formula & space group & case & method & remark & result & measured \\
\hline
Mn3ZnF8 & P-42m, tetragonal & - & PBEsol & - & volume 11.5 Å³ per atom & - \\
Zn2PI & R3m & - & PBEsol & - & calculated band gap 0.79 eV & - \\
ordered Zr0.5Ti0.5Si0.75Ge0.25 & Pm, monoclinic & +2.4% biaxial strain in the (100) plane & LDA & - & volume 16.3 Å³ per atom & - \\
Te2As2S & C2/m, monoclinic & -1.2% biaxial strain in the (100) plane & PET-OMat-S+D3(BJ) (machine-learned potential) & - & energy relative to the unstrained cell 1.687 meV/atom; mean in-plane stress, positive in tension -0.925 GPa & - \\
La2SSe2 & P-6m2, hexagonal & -2.4% biaxial strain in the (10-10) plane & PET-MAD-S 1.6+D3(BJ) (machine-learned potential) & - & lowest optical phonon at the zone centre (negative if imaginary) -59.53 cm⁻¹ & - \\
Mg2HgPAs & P3m1, trigonal & - & LDA & - & elastic constant C44 27.88 GPa & - \\
MoW3S8 & Imm2 & - & WC & - & calculated band gap 0.80 eV & Mo0.25W0.75S2 (alloy, P63/mmc): band gap 2.27 eV (1 layer, 300 K, scanning tunnelling spectroscopy) \\
HfTi6C7 & R-3m & -3% biaxial strain in the (0001) plane & PBE & - & density of states within about 0.4 eV of the Fermi level 0.163 states/eV per atom; energy relative to the unstrained cell 33.69 meV/atom; mean in-plane stress, positive in tension -17.65 GPa & - \\
cubic perovskite KNiF3 & Pm-3m & - & PBE & - & energy of formation -2.19 eV per atom & - \\
Nb8Ni2SnSi & P422 & - & PBEsol & - & lattice constant a 6.250 Å; lattice constant c 5.050 Å; density 8.479 g/cm³; mean distance to the nearest neighbour 2.550 Å; shortest distance from Sn to its first shell of neighbours 2.525 Å; longest distance from Sn to its first shell of neighbours 2.797 Å & - \\
In4Al2P5Sb & Pm, monoclinic & -4.5% uniaxial strain along [001] & PBEsol & - & hole mass (harmonic mean over directions) 0.196 m_e; energy relative to the unstrained cell 17.13 meV/atom; uniaxial stress, positive in tension -4.775 GPa & - \\
GeSb2S4 & - & isolated sheet & PBEsol & doubtful & electron affinity 4.97 eV & - \\
ordered TlGeCl1.5Br1.5 & P-4m2, tetragonal & at 1 GPa & PBEsol & - & volume 28.2 Å³ per atom & - \\
monoclinic AlNbO4 & - & - & PBEsol & - & density 4.333 g/cm³; mean distance to the nearest neighbour 1.861 Å; lattice constant a 12.15 Å; lattice constant b 3.764 Å; lattice constant c 6.472 Å; β of the conventional cell 107.8 ° & a = 12.156, b = 3.735, c = 6.489 Å (X-ray powder diffraction, on the paper's own axes) \\
W2CrO9 & P4/mmm & - & PET-OMat-S (machine-learned potential) & - & bulk modulus 154 GPa & - \\
anatase HfO2 & - & - & MACE-MPA-0 (machine-learned potential) & - & volume 14.2 Å³ per atom & HfO2 (P21/c): volume 11.53 Å³/atom (diffraction) \\